Computed values

Calculations on substitutional germanium on the aluminum site (Ge(Al)) (site 3 of 3) in InGa2Al3N6 in Cm (11.1% Ge-doped) with PBE yield a length of lattice vector a of 12.00 Å, a b-axis lattice constant of 3.230 Å, a lattice parameter c of 7.693 Å, a mean dopant-site bond length (CN = 4) of 1.927 Å and a ΔV_atom/V_atom of 1.371 %. Calculations on the ScHfCu2(1 1 0) surface in P4/mmm (9.0 Å slab) with PBE yield a theoretical bandgap of 0.00 eV. Calculations on the (11-20) surface of Al2CS in R3m (3.4 Å film) with HSEsol yield a theoretical minimum direct band gap of 2.625 eV. Calculations on a neutral missing oxygen atom (Va(O)) (next to 1 Li, 1 Mn and 1 V) in Li2MnFeV2O8 in C2/m (42-atom supercell) with PBEsol (remark: doubtful: the moment doesn't fit the electron count, so bands are partly filled on this k-mesh) yield a total magnetization of the cell of 26.68 μ_B and a maximum local spin moment of 3.768 μ_B. With PBE, we obtain for ordered In1.5Ga0.5O3 in R3 a maximum phonon frequency at Γ (simulation cell) of 583.9 cm-1 and a mixing enthalpy with respect to R-3c In2O3 and R-3c Ga2O3 of 19.52 meV atom⁻¹. With PBE, we obtain for TaCu in R-3m a near-Fermi-level density of states (DOS, window half-width ≈ 0.2 eV) of 0.767 states/eV per atom. Calculations on the B1 MnO(0 0 1) surface (6.7 Å slab) with LDA (remark: not the ground state; doubtful: it includes the strain energy of another functional's geometry) yield a surface energy γ of 1.07 J/m2. With optB88-vdW, we obtain for a neutral tungsten antisite on the molybdenum site (W(Mo)) in ordered W0.5Mo0.5Si2 in Cmme (36-atom supercell, referenced to the pure elements) (remark: doubtful: it includes the strain energy of another functional's geometry) a defect formation enthalpy ΔH_f of 0.32 eV. Calculations on a two-dimensional (2D) nanosheet of SnSTe in Pm (1L) with PBE+D3(BJ) yield a cleavage energy E_cl of 0.37 J/m2. With r2SCAN, we obtain for Ge substituting for N in AcN in P63mc (1 in 24) a near-Fermi-level density of states (DOS, window half-width ≈ 0.4 eV) of 0.271 states/eV per atom. Calculations on substitutional niobium on the vanadium site (Nb(V)) in a sheet of VSe2 (in-plane strain ε_xx = ε_yy = +1.5%, 25% Nb) with r2SCAN (remark: not the ground state; doubtful) yield a total magnetization of the cell of 3.406 μ_B and a maximum local spin moment of 1.267 μ_B. Calculations on substitutional nitrogen on the oxygen site (N(O)) (site 2 of 10) in Ta2NbVO10 in Pm (10% N-doped) with r²SCAN+rVV10 yield a total magnetization of the cell of 0.944 μ_B and a maximum local spin moment of 0.537 μ_B. With r2SCAN, we obtain for substitutional tellurium on the arsenic site (Te(As)) (next to 3 Al and 1 Ga) in Ga2AlAs2Sb in P3m1 (1 out of 8) a length of lattice vector a of 4.173 Å, a lattice parameter c of 10.18 Å, a mean dopant-site bond length (CN = 4) of 2.748 Å and a ΔV_atom/V_atom of 3.275 %. With optB88-vdW, we obtain for the ordered Zr0.5Ti0.5O2(0 1 0) surface in P21212 (12.8 Å slab) a surface energy γ of 1.42 J/m2. Calculations on ordered Zn0.875Cd0.125S0.25Se0.25Te0.5 in Pm with PBEsol yield a ΔE_f of -0.50 eV atom⁻¹. With MACE-MPA-0 (machine-learned potential), we obtain for the ilmenite LiNbO3(0001) surface (4.7 Å slab) a surface energy γ of 0.36 J/m2. With PBE, we obtain for the LiLa2TaO6(0 1 0) surface in P21/c (11.5 Å slab) a theoretical minimum direct band gap of 3.591 eV. With optB88-vdW, we obtain for a neutral missing oxygen atom (v(O)) (site 3 of 3) in ordered Zr0.25Ti0.75O2 in C222 (36-atom supercell) (remark: doubtful: the moment doesn't fit the electron count, so bands are partly filled on this k-mesh) a total magnetization of the cell of 1.35 μ_B and a maximum local spin moment of 0.305 μ_B. With PBE, we obtain for the TiO2(0 0 1) surface in Pnma (9.1 Å slab) a surface energy γ of 0.73 J/m2. When TiO2 (rutile, P42/mnm) is measured, the mean surface energy is 2.2 J/m² (surface enthalpy). Calculations on the 211 MAX phase Ti2AlC(10-10) surface (5.3 Å slab) with PBEsol yield a near-Fermi-level density of states (DOS, window half-width ≈ 0.2 eV) of 0.822 states/eV per atom. Calculations on Hf7ZrCN7 in P1 with LDA yield a near-Fermi-level density of states (DOS, window half-width ≈ 0.4 eV) of 0.237 states/eV per atom. Calculations on Na3OCl in Pm-3m with PET-MAD-S 1.6 (machine-learned potential) yield a mean atomic volume of 17.7 Å3/atom. In the lab, Na3OCl (Pm-3m) shows a volume of 18.18 Å³/atom (diffraction). Calculations on substitutional chlorine on the carbon site (Cl(C)) in Zr2CN in R-3m (1 out of 8) with PBE (remark: doubtful: it includes the strain energy of another functional's geometry) yield a substitutional energy of 0.92 eV. With PBE, we obtain for substitutional gold on the copper site (Au(Cu)) in Al2Cu in P-3m1 (in-plane biaxial strain of +2%, (0001) orientation (pseudocubic {111}), 1-in-9 substitution) (remark: doubtful: it includes the strain energy of another functional's geometry) a substitutional energy of -0.48 eV. Calculations on V in Im-3m with PBE yield a mean atomic volume of 13.5 Å3/atom. Experimentally, it has a volume of 13.78 Å³/atom (diffraction). With PET-OMat-S (machine-learned potential), we obtain for ScInAlBP4 in Cm a ΔE_f of -0.31 eV atom⁻¹. With HSE06@PBE, we obtain for a sheet of CaHBr in P4/nmm (1 layer) an E_vac − E_CBM of 1.89 eV. Calculations on neutral nitrogen in an interstitial position (N(i)) in ordered Hf0.5Zr0.5CuSi2 in P4mm (32-atom supercell) with WC yield a near-Fermi-level density of states (DOS, window half-width ≈ 0.4 eV) of 0.298 states/eV per atom. With HSE06+D3(BJ), we obtain for ordered Rb0.5K0.5H in R-3m a theoretical bandgap of 4.16 eV. With r²SCAN+D3(BJ), we obtain for a two-dimensional (2D) nanosheet of ZrTe5 in Cmcm (N = 2 layers) a theoretical bandgap of 0.00 eV. In the lab, ZrTe5 (Cmcm) shows a band gap of 0.08 eV (monolayer, 2D topological insulator gap, at surface step edge). Calculations on a neutral N vacancy (site 3 of 8) in SiGe5N8 in Pm (28-atom cell) with SCAN (remark: doubtful: the moment doesn't fit the electron count, so bands are partly filled on this k-mesh) yield a theoretical max. energy gap near E_F of 0.674 eV and a theoretical E_LUMO − E_HOMO of 0.000 eV. Calculations on a neutral missing nitrogen atom (v(N)) in Hf2ZrCN2 in P-3m1 (24-atom supercell, referenced to the pure elements) with PBEsol yield a defect formation enthalpy ΔH_f of 3.48 eV.